Simulation summary

Formula; Symmetry; Case; Theory; Remark; Result; observed
FrInO2(110) slab; I-42d, tetragonal; d_slab = 15.7 Å; r2SCAN+rVV10; -; E_vac − E_CBM 3.0 eV; -
Sc6Bi3TeS2; C2/m, monoclinic; -; r2SCAN+SOC; doubtful: it includes the strain energy of another functional's geometry; heat of formation -1.3 eV/atom; -
CeRh2Sn2; P4/nmm; (100) surface, 4.4 Å film; PET-OMat-S (machine-learned potential); -; surface energy γ 0.6 J/m²; -
RaPdO3; P63mc, hexagonal; neutral Vac_Pd, supercell of 30 atoms; HISS; doubtful; calculated largest Eg near the Fermi energy 1.059 eV; -
ZrGeO4; I41/a, tetragonal; La_Zr, 1 in every 4 substituted; r2SCAN; -; "net spin magnetization integrated over the cell 1 μB; maximum spin magnetic moment on a single atom 0.238 μB"; -
Mn2Al; I4/mmm, tetragonal; Re_Mn, 1 in every 18 substituted; optB88-vdW; doubtful: it includes the strain energy of another functional's geometry; energy of substitution 0.3 eV; -
CaCu3(11-20) slab; R-3m, rhombohedral; d_slab = 4.1 Å; r2SCAN; -; "mean nearest-neighbor separation 2.489 Å; film thickness (nucleus to nucleus) 2.034 Å; shortest nearest-neighbor distance 2.363 Å"; -
Zr3NbS8; R-3m, rhombohedral; -; rVV10; -; average volume per atom 23 Å3/atom; -
Y2CoZn; P4/mmm, tetragonal; neutral Vac_Zn, 32-atom cell, μi = μi(pure element); PBEsol; -; defect formation energy 1.2 eV; -
Zr2O; P-3m1, trigonal; N_O, 1 in every 9 substituted; LDA; doubtful: it includes the strain energy of another functional's geometry; energy of substitution 1.5 eV; -
RaMgSbH; P3m1, trigonal; -; PBEsol; -; CBM effective mass 0.25 m₀; -
Pd5Ag4Zn; P4/mmm, tetragonal; -; r2SCAN; -; average volume per atom 16 Å3/atom; -
CaBiO2I; Cmcm, orthorhombic; N_O, 1 in every 12 substituted; r2SCAN; -; "net spin magnetization integrated over the cell 1 μB; maximum spin magnetic moment on a single atom 0.684 μB"; -
Sr3AsBi; Pmmn; (100) surface, 7.2 Å film; PBEsol; -; surface energy γ 0.7 J/m²; -
O1-NiO2; P-3m1, trigonal; Co_Ni, 1 in every 18 substituted; r2SCANh; -; "calculated largest Eg near the Fermi energy 1.977 eV; calculated occupied-unoccupied gap 1.977 eV; net spin magnetization integrated over the cell 1 μB; maximum spin magnetic moment on a single atom 0.970 μB"; -
Cd3STe2; Imm2, orthorhombic; neutral Li_i, supercell of 30 atoms; PBEsol; -; "calculated largest Eg near the Fermi energy 0.497 eV; calculated occupied-unoccupied gap 0.000 eV"; -
rock-salt PbSe; -; -; HISS; -; "calculated largest Eg near the Fermi energy 0.792 eV; calculated occupied-unoccupied gap 0.792 eV"; band gap 0.27 eV (powder, diffuse reflectance)
CsCl-type TiRu; -; Al_Ru, 1 in every 16 substituted; PBEsol; -; average DOS within approximately ±0.4 eV of the Fermi level 0.361 states/eV per atom; -
Ag2Pd3Sn(010) slab; C2/m, monoclinic; d_slab = 8.3 Å; PET-OMAD-S (machine-learned potential); -; surface energy γ 1.3 J/m²; -
PdCu2; I4/mmm, tetragonal; neutral H_i, supercell of 27 atoms; optPBE-vdW; -; average DOS within approximately ±0.4 eV of the Fermi level 0.275 states/eV per atom; -
Zr2NbTe6; C2/m, monoclinic; -; vdW-DF2; -; calculated Eg 0.0 eV; -
Sc3SiC; Pm-3m, cubic; neutral Si_C, supercell of 35 atoms; optB88-vdW; -; average DOS within approximately ±0.4 eV of the Fermi level 0.438 states/eV per atom; -
SrAgGa6; P4/mmm, tetragonal; -; PET-OMAD-S (machine-learned potential); -; average volume per atom 20 Å3/atom; -
InTaO4(100) slab; Cmmm, orthorhombic; d_slab = 6.8 Å; HSE06; -; valence band maximum below the vacuum level 8.5 eV; -